| Compound | Symmetry | System | Functional | Remark | Result | measured |
|---|---|---|---|---|---|---|
| PdTe2 | P-3m1 | at 6 GPa | MACE-MPA-0 (machine-learned potential) | - | lowest zone-centre optic mode frequency (negative when imaginary) 86.79 cm-1 | - |
| trigonal Bi2Ge2Te5 | - | -1.5% biaxial strain in the (0001) plane | rev-vdW-DF2 | - | atomic volume 31 Å^3/atom | - |
| hexagonal CGe3 | #186 | - | DFT-PBE | - | DOS within ~0.2 eV of E_F 0.179 states/eV per atom | - |
| alpha-GaLiO2 | #166 | - | DFT-PBEsol | doubtful | m_h* (harmonic average over directions) 1.510 m₀ | - |
| cubic MgNi2Sn | #225 | - | SevenNet-l3i5 (machine-learned potential) | - | bulk modulus B 116 GPa | - |
| rhombohedral AlCd2NbS6 | #146 | +0.75% biaxial strain in the (11-20) plane | DFT-PBE | - | CBM effective mass 0.33 m₀ | - |
| Li2Fe3B2 | Pbam | - | DFT-PBE | - | formation energy per atom -0.1 eV per atom | - |
| zinc-blende OZn | - | - | DFT-r2SCAN | - | atomic volume 12 Å^3/atom | OZn (P63mc): volume 11.80 Å³/atom (diffraction) |
| monoclinic Cd2Mg3S3Se3Zn | #8 | -3% uniaxial strain along [010] | DFT-PBE | - | computed bandgap energy 1.6 eV | - |
| tetragonal HfO6Zr2 | #139 | at 1.5 GPa | vdW-DF-cx | - | atomic volume 11 Å^3/atom | - |
| tetragonal CdCu3Mg2Sb4 | #111 | at 2 GPa | DFT-PBEsol | - | atomic volume 23 Å^3/atom | - |
| monoclinic Ca4NbS8Sb | #12 | - | DFT-HSE06 | - | computed bandgap energy 0.0 eV | - |
| tetragonal HfO6SnSr2 | #87 | on the lattice of Sr2TiSnO6 | DFT-r2SCAN | - | avg. NN distance r_NN 2.122 Å; mean distance d_avg of the 6 nearest atoms from the Hf site 2.025 Å | - |
| tetragonal AlLaO3 | #140 | +3% biaxial strain in the (001) plane | DFT-PBE | - | atomic volume 12 Å^3/atom | unstrained AlLaO3 (Pm-3m): volume 11.11 Å³/atom (diffraction) |
| Bi5AsSe4Te5 | P3m1 | - | SevenNet-0+D3(BJ) (machine-learned potential) | - | atomic volume 30 Å^3/atom | - |
| monoclinic As4CoMn | #10 | +1% biaxial strain in the (001) plane | DFT-PBEsol | - | longest As–X distance (X = first-shell neighbor) 2.532 Å; (001) out-of-plane strain -0.369 % | - |